Simulation summary

Compound; Space group; Case; lab value; Theory; Remark; Result
Cs2PbGeI6; Fm-3m; -; -; vdW-DF-cx; -; conduction-band effective mass 0.11 mₑ
HfSSe3Sn; #156; -; -; TPSS; -; conduction-band effective mass 0.38 mₑ
GeO8Si2Sn; #6; (010) biaxial strain, ε = +2%; -; LDA; -; computed electronic band gap 2.36 eV
PtPd5Ge2Si; Pm; -; -; PET-OMat-S (machine-learned potential); -; E_f -0.56 eV atom⁻¹
2H-S2Sn; #164; -; band gap = 2.28 eV (single crystal, p-type, halogen-free vapor transport, 5% excess sulfur); HSEsol; -; computed electronic band gap 2.02 eV
W2Si3C5; I-4m2; -2% biaxial strain in the (001) plane; -; r²SCAN; -; atomic volume 11.2 Å3/atom
AgCrSe2; #160; -; volume = 20.66 Å³/atom (4 K, diffraction); PBE+U; -; atomic volume 22.1 Å3/atom
β-GaSe; -; sheared by +2.25% between the [1-100] and [0001] axes; unstrained GaSe (P63/mmc): smallest direct gap = 1.97 eV (powder, diffuse reflectance); SCAN; -; computed lowest direct band-gap energy E_dir 1.249 eV
AlBiO6Sr2; #123; -; -; SevenNet-l3i5 (machine-learned potential); without LO-TO splitting; ω_max(Γ) 703 cm-1
Cu2Sc3GaO8; R-3m; +3% biaxial strain in the (11-20) plane; -; HSE; -; maximum local spin moment 0.797 μB
fluorite-type NiSi2; -; -; -; MACE-MPA-0 (machine-learned potential); -; "Hill-averaged shear modulus GH 49.87 GPa; Young's modulus E in the Hill approximation 135.8 GPa; elastic modulus C11 219.6 GPa; elastic modulus C12 135.8 GPa; elastic modulus C44 56.00 GPa"
MgZnPt6O8; Pm-3; -; -; LDA (VWN); doubtful; density of electronic states g(E) within roughly 0.4 eV on either side of the Fermi level 0.310 states/eV per atom